We ran r2SCAN+U on WCoBi3O9 [P21] and found that its maximum local moment m$_{max}$ is 2.87 μ_B, its magnetization is 0.00 T and its min(E$_{non}$-FM) − E$_{FM}$ is -4 meV per magnetic atom.
When La3Ni4I [P-6m2] is calculated with r2SCAN+rVV10 (remark: the magnetic order is undecided), the maximum local moment m$_{max}$ is 0.32 μ_B, the magnetization is 0.00 T, the unsigned degree of spin polarisation at E$_{F}$ is 0.0 % and the min(E$_{non}$-FM) − E$_{FM}$ is -2 meV per magnetic atom.
When MnBrCl [#59] is calculated with r2SCAN+rVV10, the maximum local moment m$_{max}$ is 4.23 μ_B, the magnetization is 0.00 T and the min(E$_{non}$-FM) − E$_{FM}$ is -75 meV per magnetic atom.
We ran r²SCAN on Gd2MgNi2 [P4/mbm] (remark: the magnetic order is undecided) and found that its maximum local moment m$_{max}$ is 7.10 μ_B and its unsigned degree of spin polarisation at E$_{F}$ is 0.0 %.
We ran r2SCAN+rVV10 on the lanthanum gold silicide LaAuSi [#187] and found that its maximum local moment m$_{max}$ is 0.04 μ_B, its magnetization is 0.03 T, its unsigned degree of spin polarisation at E$_{F}$ is 18 % and its min(E$_{non}$-FM) − E$_{FM}$ is 2 meV per magnetic atom.
As measured, CuV2O6 (P-1) has an ordered moment of 0.72 μB (for Cu, assuming one of two possible magnetic structures, extrapolated to 0 K, by neutron diffraction, on a powder). We ran r2SCAN+U on the copper vanadium oxide CuV$_{2}$O$_{6}$ [#2] (remark: the magnetic order is undecided) and found that its maximum local moment m$_{max}$ is 0.65 μ_B, its magnetization is 0.00 T and its min(E$_{non}$-FM) − E$_{FM}$ is 0.0 meV per magnetic atom.
When the uranium iron boride UFeB$_{4}$ [#65] is calculated with r²SCAN, the maximum local moment m$_{max}$ is 1.83 μ_B, the magnetization is 0.00 T, the unsigned degree of spin polarisation at E$_{F}$ is 0.0 % and the min(E$_{non}$-FM) − E$_{FM}$ is -5 meV per magnetic atom.
When intermetallic Zr$_{2}$CoNi$_{5}$ [#38] is calculated with r²SCAN, the maximum local moment m$_{max}$ is 1.26 μ_B, the magnetization is 0.00 T, the unsigned degree of spin polarisation at E$_{F}$ is 0.0 % and the min(E$_{non}$-FM) − E$_{FM}$ is -28 meV per magnetic atom.
We ran r²SCAN on intermetallic NpAu$_{2}$Cd$_{2}$ [#12] and found that its maximum local moment m$_{max}$ is 3.81 μ_B, its magnetization is 0.00 T, its unsigned degree of spin polarisation at E$_{F}$ is 0.0 % and its min(E$_{non}$-FM) − E$_{FM}$ is -159 meV per magnetic atom.
We ran r²SCAN on Eu$_{2}$O$_{2}$(CO$_{3}$) [#5] (remark: the magnetic order is undecided) and found that its maximum local moment m$_{max}$ is 5.97 μ_B, its magnetization is 1.35 T, its unsigned degree of spin polarisation at E$_{F}$ is 100 % and its min(E$_{non}$-FM) − E$_{FM}$ is 0.0 meV per magnetic atom.
We ran r²SCAN on YUAsTe2 [Cmcm] and found that its maximum local moment m$_{max}$ is 2.10 μ_B, its magnetization is 0.00 T, its unsigned degree of spin polarisation at E$_{F}$ is 0.0 % and its min(E$_{non}$-FM) − E$_{FM}$ is -8 meV per magnetic atom.
We ran r²SCAN on the lanthanum iron germanide LaFeGe$_{3}$ [#107] and found that its maximum local moment m$_{max}$ is 1.71 μ_B, its magnetization is 0.14 T, its unsigned degree of spin polarisation at E$_{F}$ is 6 % and its min(E$_{non}$-FM) − E$_{FM}$ is 47 meV per magnetic atom.
We ran r²SCAN on the strontium iron phosphide SrFe$_{2}$P$_{2}$ [#139] and found that its maximum local moment m$_{max}$ is 2.43 μ_B, its magnetization is 0.00 T, its unsigned degree of spin polarisation at E$_{F}$ is 0.0 % and its min(E$_{non}$-FM) − E$_{FM}$ is -169 meV per magnetic atom.
We ran r²SCAN on intermetallic ReRh$_{2}$Pt [#99] (remark: the magnetic order is undecided) and found that its maximum local moment m$_{max}$ is 0.47 μ_B, its magnetization is 0.07 T, its unsigned degree of spin polarisation at E$_{F}$ is 6 % and its min(E$_{non}$-FM) − E$_{FM}$ is -0.3 meV per magnetic atom.
We ran r²SCAN on CmNiSi$_{3}$ [#107] and found that its maximum local moment m$_{max}$ is 6.75 μ_B, its magnetization is 1.00 T, its unsigned degree of spin polarisation at E$_{F}$ is 21 % and its min(E$_{non}$-FM) − E$_{FM}$ is 9 meV per magnetic atom.
In the lab, FeF2 (P42/mnm) shows an ordered moment of 4.05 μB (rutile, powder, for Fe, neutron diffraction). In the lab, FeF2 (amorphous) shows a saturation moment per atom of 1.3 μB (film, approximate; saturated at high field, below 21 K, magnetization). When rutile FeF$_{2}$ is calculated with r²SCAN, the maximum local moment m$_{max}$ is 3.39 μ_B, the magnetization is 0.00 T and the min(E$_{non}$-FM) − E$_{FM}$ is -34 meV per magnetic atom.
When the titanium nickel antimonide Ti$_{5}$NiSb$_{2}$ [#140] is calculated with r²SCAN, the maximum local moment m$_{max}$ is 0.42 μ_B, the magnetization is 0.21 T, the unsigned degree of spin polarisation at E$_{F}$ is 30 % and the min(E$_{non}$-FM) − E$_{FM}$ is 5 meV per magnetic atom.
We ran r2SCAN+rVV10 on the lithium molybdenum boride LiMo$_{4}$B$_{4}$ [#115] (remark: the magnetic order is undecided) and found that its maximum local moment m$_{max}$ is 0.15 μ_B, its magnetization is 0.00 T, its unsigned degree of spin polarisation at E$_{F}$ is 0.0 % and its min(E$_{non}$-FM) − E$_{FM}$ is -3 meV per magnetic atom.
When NpPd2As2 [I4/mmm] is calculated with r²SCAN, the maximum local moment m$_{max}$ is 3.88 μ_B, the magnetization is 0.00 T, the unsigned degree of spin polarisation at E$_{F}$ is 0.0 % and the min(E$_{non}$-FM) − E$_{FM}$ is -16 meV per magnetic atom.
We ran r²SCAN on intermetallic UMg$_{2}$Rh$_{2}$ [#139] and found that its maximum local moment m$_{max}$ is 1.90 μ_B, its magnetization is 0.27 T, its unsigned degree of spin polarisation at E$_{F}$ is 13 % and its min(E$_{non}$-FM) − E$_{FM}$ is 27 meV per magnetic atom.
Experiment gives PdAs2O6 (P-31m) an ordered moment of 1.92 μB (for Pd, at 5 K, by neutron diffraction, on a powder). When PdAs2O6 [P-31m] is calculated with r2SCAN+rVV10, the maximum local moment m$_{max}$ is 1.35 μ_B, the magnetization is 0.00 T and the min(E$_{non}$-FM) − E$_{FM}$ is -50 meV per magnetic atom.
When the barium iron chromium oxide Ba$_{2}$FeCrO$_{8}$ [#11] is calculated with r²SCAN, the maximum local moment m$_{max}$ is 1.28 μ_B, the magnetization is 0.00 T and the min(E$_{non}$-FM) − E$_{FM}$ is -6 meV per magnetic atom.
When the cesium bismuth telluride Cs$_{8}$BiTe [#99] is calculated with rev-vdW-DF2 (remark: the magnetic order is undecided), the maximum local moment m$_{max}$ is 0.02 μ_B, the magnetization is 0.01 T, the unsigned degree of spin polarisation at E$_{F}$ is 14 % and the min(E$_{non}$-FM) − E$_{FM}$ is 1.5 meV per magnetic atom.
We ran r²SCAN on the palladium hydride Pd$_{8}$H [#216] and found that its maximum local moment m$_{max}$ is 0.36 μ_B, its magnetization is 0.21 T, its unsigned degree of spin polarisation at E$_{F}$ is 59 % and its min(E$_{non}$-FM) − E$_{FM}$ is 4.2 meV per magnetic atom.